DFT results

Crystal  Symmetry  Case  Functional  Remark  Result  observed
Ag2S2Sr  I4/mmm  -  r2SCAN meta-GGA  -  volume 21.4 Å³/atom  -
Cu2In2MgS5  Cm  +3% equibiaxial strain in (010)  DFT (PBEsol)  -  energy relative to the unstrained cell 13.82 meV/atom; mean in-plane stress, positive in tension 3.443 GPa  -
CaCoOS  Cmc21  -  r2SCAN+rVV10  -  largest spin moment on one atom 2.240 μB  CaCoOS (P63mc): ordered moment 2.72 μB (for Co, 8 K, neutron powder diffraction)
Cu7Si  Fm-3m  -  r2SCAN meta-GGA  -  electron-phonon coupling constant λ 0.204; electrons' mean free path at 300 K 19.63 nm  -
MgTaTi  P4/nmm  -  DFT (PBEsol)  -  bulk modulus 83 GPa  -
Au3NbTe4  P-43m  -2% biaxial strain in the (110) plane  TM  -  volume 28.6 Å³/atom  -
Sc2Se2Te  Immm  +0.5% equibiaxial strain in (100)  GW (G₀W₀@r2SCAN)  -  theoretical smallest direct gap 2.494 eV  -
ordered Mg0.75Zn0.25O  Pm-3m  -  r2SCAN meta-GGA  -  lattice constant a 4.218 Å; density 4.475 g/cm³; mean distance to the nearest neighbour 2.109 Å; shortest distance from Zn to another atom 2.109 Å  -
BiLaNi  P63/mmc  -  HSE06 hybrid DFT  -  lowest optical phonon at the zone centre (negative if imaginary) -35.24 cm⁻¹  -
AlPt6Ta  P4/mmm  -  HSE06 hybrid DFT  -  bulk modulus 263 GPa  -
AgCu2Sn2  P-3m1  -  optB88-vdW  -  volume 20.5 Å³/atom  -
CsNa2S3SbSe  Cm  -  DFT (PBEsol)  doubtful  electron effective mass 0.90 m_e  -
AsZr2  I4/mmm  cell parameters taken from Ti2As  MS-B86bl  -  theoretical band gap 0.00 eV  -
Cd6STe5  I222  -  DFT-LDA  -  density of states within about 0.4 eV of the Fermi level 0.072 states/eV per atom  -
STi  P63/mmc  -  r2SCAN meta-GGA  -  resistivity times mean free path, ρλ (in the basal plane) 14.73 10⁻¹⁶ Ω m²; resistivity times mean free path, ρλ (along c) 14.69 10⁻¹⁶ Ω m²  -
ordered FrZn0.5Cd0.5I3  P-3m1  -  r2SCAN meta-GGA  without LO-TO splitting  highest zone-center phonon 143 cm-1  -
Ni2AuSi  P4/mmm  on the lattice of Ni2AuGa  DFT-LDA  doubtful  density of states within about 0.2 eV of the Fermi level 0.747 states/eV per atom; largest spin moment on one atom 0.000 μB  -
H5IrSr2  I4mm  +2.4% [001] uniaxial strain  PET-OMAD-S (machine-learned potential)  without LO-TO splitting  highest zone-center phonon 1920 cm-1  -
IrKS2  P63/mmc  -  PET-OMAD-S (machine-learned potential)  -  volume 19.4 Å³/atom  -
L12 Fe3Pt  -  -1.2% equibiaxial strain in (110)  MEAM (force field)  -  energy relative to the unstrained cell 3.524 meV/atom; mean in-plane stress, positive in tension -3.740 GPa  -
HfN3TiZr  P-6m2  -  DFT (PBEsol)  -  resistivity at 300 K 18.8 μΩ cm  -
ordered LaAgZn0.5Hg0.5Ga2  C222  -  MACE-MPA-0 (machine-learned potential)  -  formation energy -0.47 eV/atom  -
B2Al2NAsP2  C2  -  HSE06 hybrid DFT  -  formation energy -0.42 eV/atom  -
CaIrPd  Imma  -  DFT (PBEsol)  -  formation energy -0.51 eV/atom  -